First-principles data

GdAlO3 (gadolinium aluminate) (space group R-3c), +3% uniaxial strain along [1-100] by PBE → largest single-site spin moment (m_max) 6.780 μB [measured: unstrained GdAlO3 (Pnma): ordered moment 6.1 μB (for Gd, below 0.83 of the Néel temperature, neutron diffraction)]
Ba2SnPbO6 (space group P4/mmm), -1% biaxial strain in the (100) plane by PET-MAD-S 1.6 (machine-learned potential) → elastic strain energy 2.859 meV per atom, direction-averaged in-plane stress σ_ip (positive for tension) -3.116 GPa
Ni2NCl (space group P-4m2) by PET-OMAD-S (machine-learned potential) → bulk modulus 95 GPa
B2 AlIr (space group Pm-3m) by PBEsol → Fermi-surface average of v_F 4.586 10⁵ m/s, Hill shear modulus 98.75 GPa, E_VRH 261.5 GPa, C11 327.3 GPa, C12 208.1 GPa, C44 138.5 GPa
Mg3Hg3Se5S (space group Cm), +1.5% biaxial strain in the (001) plane, other dimensions held by PBE → elastic strain energy 4.019 meV per atom, direction-averaged in-plane stress σ_ip (positive for tension) 1.508 GPa
EuClBr (space group Pnma) by PBE+U → formation energy -2.66 eV atom⁻¹
Fe-Co-Ni compound Fe4Co3Ni (space group Cmmm), -1.5% uniaxial strain along [010] by r2SCAN → electronic DOS in a window of about ±0.2 eV centered on the Fermi energy 0.744 states/eV per atom, spin polarization near the Fermi level -64.60 %, largest single-site spin moment (m_max) 3.050 μB
Cu2C (copper carbide) (space group Pnnm) by AM05 → electronic DOS in a window of about ±0.2 eV centered on the Fermi energy 0.463 states/eV per atom
W-Ta-Pt-Ag compound W3Ta3PtAg (space group Pmmm) by PBEsol → electronic DOS in a window of about ±0.2 eV centered on the Fermi energy 0.778 states/eV per atom
skutterudite iridium triantimonide, -2.4% uniaxial strain along [111] by revTPSS → calculated direct band gap 0.220 eV
W3MoO12 (tungsten molybdenum oxide) (space group P4/mmm) by PBEsol → wavenumber of the lowest-lying optical phonon at the Brillouin zone centre (negative if imaginary) -391.3 cm⁻¹
Ta3VO10 (tantalum vanadium oxide) (space group Pm), at 6 GPa by LDA → a-axis length 6.373 Å, length of lattice vector b 3.649 Å, c lattice constant 7.460 Å, crystal density 7.305 g/cm³, mean nearest-neighbour (NN) spacing 1.853 Å, shortest Ta nearest-neighbour distance 1.833 Å
TiC (titanium carbide) (space group P63/mmc), +1% biaxial strain in the (10-10) plane by GFN1-xTB (tight binding) → V/N 11.6 Å³ per atom [measured: unstrained TiC (Fm-3m): volume 10.13 Å³/atom (diffraction)]
pyrargyrite Ag3SbS3 (space group R3c), -1.6% biaxial strain in the (0001) plane by PBEsol → calculated direct band gap 0.861 eV
LuNi2B2C (lutetium nickel borocarbide) (space group I4/mmm), +3% biaxial strain in the (001) plane by PBEsol → lattice strain perpendicular to the (001) planes -3.091 %
14H-silicon carbide by HSE06@PBE → calculated E_gap 2.75 eV [measured: SiC (hexagonal, c = 1.5117 nm, P63mc): band gap 2.86 eV (300 K)]